First-principles data

Ga2GeMgN4 (#82)
functional: PET-OMAD-S (machine-learned potential)
Hill-averaged shear modulus GH: 92.31 GPa
VRH Young's modulus: 233.9 GPa
C11: 239.2 GPa
C12: 130.8 GPa
C13: 129.5 GPa
C33: 249.3 GPa

Sb2AlNAs2 (I-4m2)
functional: DFT-PBEsol
remark: without LO-TO splitting
highest Γ-point phonon frequency: 326 1/cm

AlMoNiRu (#99), at the lattice parameters of TaRuNiAl
functional: DFT-PBEsol
basal-plane resistivity scaling figure of merit (ρ0λ): 6.564 10⁻¹⁶ Ω m²
c-axis resistivity scaling figure of merit (ρ0λ): 10.25 10⁻¹⁶ Ω m²

Au2Pb (#227)
functional: PET-OMAD-S (machine-learned potential)
mean atomic volume: 20.9 Å³/atom
experiment: volume = 20.75 Å³/atom (diffraction)

Ga2Hg (#225)
functional: DFT-PBE
remark: doubtful
average vF: 11.33 10⁵ m/s

ordered Hf0.5Ti0.5C (#141)
functional: DFT-PBEsol
C33: 535.8 GPa
C44: 166.0 GPa
Poisson's ratio νH in the Hill approximation: 0.210
polycrystalline longitudinal sound velocity: 7.284 km s⁻¹
speed of sound (shear waves, polycrystal): 4.414 km s⁻¹
Debye characteristic temperature from elastic data: 650.7 K

ordered AlSb0.5P0.5 (#115)
functional: DFT-PBEsol
bulk elastic modulus: 67 GPa

rutile germanium dioxide, +1% isotropic strain within the (001) plane
functional: rigid-ion Morse (force field)
mean atomic volume: 9.5 Å³/atom
experiment: unstrained GeO2 (P42/mnm): volume = 9.22 Å³/atom (diffraction)

LiN2P (#122), under an applied pressure of 15 GPa
functional: DFT-r2SCAN
effective mass of electrons: 0.42 m_0

TiO (titanium monoxide) (#187)
functional: DFT-r2SCAN
remark: doubtful
electronic DOS in a window of about ±0.2 eV centered on the Fermi energy: 0.023 states/eV per atom

NbSiTa (#156)
functional: DFT-PBEsol
electronic DOS in a window of about ±0.2 eV centered on the Fermi energy: 0.485 states/eV per atom
average vF: 5.387 10⁵ m/s
Hill-averaged shear modulus GH: 38.64 GPa
VRH Young's modulus: 107.8 GPa
C11: 217.7 GPa
C12: 123.6 GPa

AlGaN3Sc (#156)
functional: PET-OMAD-S (machine-learned potential)
mean atomic volume: 9.6 Å³/atom

KZnAs (P63/mmc), +1.5% uniaxial strain along [0001]
functional: DFT-PBEsol
lowest optical phonon frequency at Γ (imaginary shown as negative): 41.63 1/cm
lattice thermal conductivity at room temperature, averaged over x, y and z: 2.802 W/(m·K)
300 K lattice thermal conductivity (LTC) transverse to the c axis: 3.710 W/(m·K)
lattice thermal conductivity κL along c at room temperature: 0.985 W/(m·K)
isotropic average of the lattice thermal conductivity tensor at room temperature in the absence of isotopic disorder: 2.832 W/(m·K)

anatase titanium dioxide (#141), under an applied pressure of 4.5 GPa
functional: DFT (LDA)
lowest optical phonon frequency at Γ (imaginary shown as negative): 159.0 1/cm

B2 AuLu (#221)
functional: DFT-r2SCAN
electron-phonon interaction constant lambda: 0.485
electronic mean free path at room temperature: 6.317 nm

cubic zinc sulfide, -1.5% axial strain in the [001] direction
functional: DFT-PBEsol
mean atomic volume: 19.2 Å³/atom
experiment: unstrained ZnS (F-43m): volume = 19.78 Å³/atom (diffraction)